First-principles data

Fe3AuN (Pm-3m) | DFT-r2SCAN | mean atomic volume 11.7 Å^3/atom
IrRuSr₈O₁₂ (R3̄, no. 148) | PBEsol+SOC | largest on-site spin moment 1.682 μB | magnitude of the largest atomic orbital magnetic moment 0.024 μB
AlPt₂, (100) surface slab, about 11 Å thick, with Au for the outermost Pt | rev-vdW-DF2 | density of states within about 0.2 eV of the Fermi energy 0.439 states/eV per atom
ZnRh₂Y₂ (C2/c, no. 15), (100) surface, 4.8 Å film | DFT-r2SCAN | surface energy 1.31 J/m²
Sr₂GeTe₄ (Ama2, no. 40), iodine-for-tellurium substitution (site 3 of 3), 1 in 16 | DFT-r2SCAN | cell length a 11.36 Å | b lattice parameter 11.36 Å | cell length c 7.990 Å | mean dopant–nearest-neighbour distance 2.965 Å | volumetric strain based on volume per atom 1.137 %
zinc-blende GaN (F4̄3m, no. 216), neutral vacancy on the gallium sublattice, 32-atom cell | DFT-PBEsol | calculated max. energy gap near EF 1.276 eV | calculated gap between the highest occupied and lowest unoccupied levels 0.280 eV; vs measured: undoped GaN (F-43m): band gap 3.28 eV
Ir₈BaP₄ (I4/m, no. 87), (110) surface, 14.6 Å film | HSEsol | density of states within about 0.2 eV of the Fermi energy 0.323 states/eV per atom
InSb-IV (Cmcm, no. 63), tin-for-antimony substitution (6-fold site), 1 in 12 | DFT-HSE06 (remark: doubtful) | density of states within about 0.4 eV of the Fermi energy 0.301 states/eV per atom